Computed values

We ran MACE-MPA-0 (machine-learned potential) on ordered Hf0.75Ti0.25Ge in Cmmm, orthorhombic (remark: without LO-TO splitting) and found that its highest zone-center phonon is 217 cm-1. We ran B3PW91 on zinc-blende ZnSe in F-43m, cubic (-2% strain applied along the [111] axis) and found that its calculated band gap is 2.47 eV. In experiments on unstrained ZnSe (cubic, F-43m), the band gap is 2.67 eV (300 K). When ordered Ta0.4Nb0.6N in R-3m, rhombohedral (under an applied pressure of 20 GPa) is calculated with r2SCAN, the change in volume is -5.271 %. When Sr2HfTiO6 in P4/mmm (at 12 GPa) is calculated with r2SCAN (remark: doubtful), the electron effective mass is 0.67 m_e. When SnSSe in Imma, orthorhombic is calculated with r2SCAN+rVV10 (remark: doubtful: it includes the strain energy of another functional's geometry), the formation energy is -0.51 eV/atom. We ran r2SCAN on TiTaNb2Ru4 in Amm2, orthorhombic and found that its lattice constant a is 4.335 Å, its lattice constant b is 6.593 Å, its lattice constant c is 8.658 Å, its density is 10.99 g/cm³, its mean distance to the nearest neighbour is 2.674 Å and its shortest distance from Ta to its first shell of neighbours is 2.673 Å. We ran PBEsol on ordered Sn0.25Si0.75 in P3m1, trigonal and found that its volume is 23.3 Å³/atom. When silicon disulfide (SiS2) in P21/c, monoclinic is calculated with PET-OMat-S+D3(BJ) (machine-learned potential), the energy relative to the Ibam structure is -5.91 meV/atom. We ran PBE on PbHfO2S in P4/mmm, tetragonal (under an applied pressure of 9 GPa) and found that its volume is 16.5 Å³/atom. When MnFePtNi in Pmm2, orthorhombic (-1.5% biaxial (001) strain at constant perpendicular cell length) is calculated with PBEsol, the magnetic moment is 0.00 μB/atom. When LaScO3 in P3m1 is calculated with r2SCAN, the lattice constant a is 3.697 Å, the lattice constant c is 5.865 Å, the density is 5.545 g/cm³, the mean distance to the nearest neighbour is 2.195 Å, the shortest distance from La to its first shell of neighbours is 2.351 Å and the longest distance from La to its first shell of neighbours is 2.772 Å. Measurements on LaScO3 (perovskite, Pnma) find a density of 5.786 g/cm³ (from unit-cell volume). When NiPtF6 in R-3, rhombohedral is calculated with LDA+U, the largest spin moment on one atom is 1.712 μB. We ran PET-OMat-S+D3(BJ) (machine-learned potential) on MgZnSe2 in P3m1 (+0.75% uniaxial strain along [11-20]) and found that its energy relative to the unstrained cell is 0.233 meV/atom and its uniaxial stress, positive in tension is 0.407 GPa. When ordered Cd0.1Zn0.9 in Amm2, orthorhombic (under an applied pressure of 7.5 GPa) is calculated with PET-MAD-S 1.6 (machine-learned potential), the volume is 13.8 Å³/atom. When B2 CuPd in Pm-3m, cubic (+2% biaxial strain parallel to (001)) is calculated with PBEsol, the mean Fermi velocity is 3.600 10⁵ m/s, the energy relative to the unstrained cell is 3.289 meV/atom and the mean in-plane stress, positive in tension is 1.968 GPa. We ran MACE-MPA-0 (machine-learned potential) on Rb3NbO8 in I-42m, tetragonal (-0.5% biaxial strain parallel to (100)) and found that its energy relative to the unstrained cell is 0.193 meV/atom and its mean in-plane stress, positive in tension is -0.361 GPa. We ran PBE on ordered In0.5Ga0.25Al0.25P in Pmm2, orthorhombic and found that its lowest optical phonon at the zone centre (negative if imaginary) is 64.36 cm⁻¹. When SbInNi2O6 in R3, rhombohedral (+2% biaxial strain parallel to (0001)) is calculated with PBE, the largest spin moment on one atom is 1.452 μB. As measured, unstrained SbInNi2O6 (trigonal corundum-related Ni3TeO6 type, R3) has an ordered moment of 1.89 μB (for Ni, 1.7 K, neutron powder diffraction). We ran r2SCAN on Ge2Sb2S5 in Cm, monoclinic and found that its volume is 24.9 Å³/atom. When Pb in Fm-3m is calculated with LAK, the density of states at the Fermi level is 0.525 states/eV per atom and the mean Fermi velocity is 13.00 10⁵ m/s. When AuZn3 in Pm-3m, cubic is calculated with PBE, the lowest optical phonon at the zone centre (negative if imaginary) is 70.98 cm⁻¹. When ordered AlP0.5As0.25Sb0.25 in Pmm2, orthorhombic (+2% strain applied along the [010] axis) is calculated with PBEsol, the longest distance from Al to its first shell of neighbours is 2.633 Å and the mean transverse strain is -0.538 %. We ran PBEsol on Co2NiCu2 in P3m1, trigonal (-0.75% strain applied along the [0001] axis) and found that its lattice constant a is 2.477 Å, its lattice constant c is 20.14 Å, its density is 9.422 g/cm³, its mean distance to the nearest neighbour is 2.437 Å, its shortest distance from Ni to its first shell of neighbours is 2.408 Å and its longest distance from Ni to its first shell of neighbours is 2.477 Å. We ran PET-OMat-S (machine-learned potential) on Pb2ZrSnO6 in Amm2, orthorhombic and found that its volume is 14.7 Å³/atom. When bcc iron in Im-3m, cubic is calculated with CHGNet 0.3.0 (machine-learned potential), the shear modulus (Hill average) is 25.63 GPa, the Young's modulus (Hill average) is 71.33 GPa, the elastic constant C11 is 111.3 GPa, the elastic constant C12 is 108.3 GPa, the elastic constant C44 is 78.39 GPa and the Poisson's ratio (Hill average) is 0.391. Measurements on it find a shear modulus of 81.6 GPa (bcc), a Young's modulus of 207 GPa (α, bcc, 298 K), a C11 of 237 GPa (bcc, 250 K), a C12 of 135 GPa (α, single crystal, 298 K), a C44 of 116 GPa (bcc, 250 K) and a Poisson's ratio of 0.28 (α, 293 K). We ran PBE on ordered Ba0.5Sr0.5ZrO3 in Amm2, orthorhombic (+0.8% biaxial strain parallel to (100)) and found that its volume is 15.1 Å³/atom. When lithium orthotellurate (Li6TeO6) in R-3, rhombohedral (+3.6% biaxial (0001) strain at constant perpendicular cell length) is calculated with GLLB-SC (remark: doubtful), the hole mass (harmonic mean over directions) is 6.569 m_e. When MgZn13 in Fm-3c, cubic is calculated with PBEsol, the density is 6.735 g/cm³, the mean distance to the nearest neighbour is 2.576 Å, the lattice constant a is 11.99 Å and the mean distance from the Mg site to its 24 nearest neighbours is 3.480 Å. We ran MS2 on ZrWC in Ima2, orthorhombic and found that its density of states within about 0.2 eV of the Fermi level is 0.444 states/eV per atom. When TaVSe5 in Pm, monoclinic (under an applied pressure of 3 GPa) is calculated with PBE+D3(BJ), the longest distance from Ta to its first shell of neighbours is 2.504 Å and the change in volume is -11.18 %. We ran GW (G0W0@PBE) on CsSnClI2 in Pmmm, orthorhombic (-1% strain applied along the [010] axis) and found that its calculated smallest direct gap is 2.694 eV. When Mg3CdZn2Te6 in Pm, monoclinic is calculated with HSE06@PBE, the calculated smallest direct gap is 1.918 eV.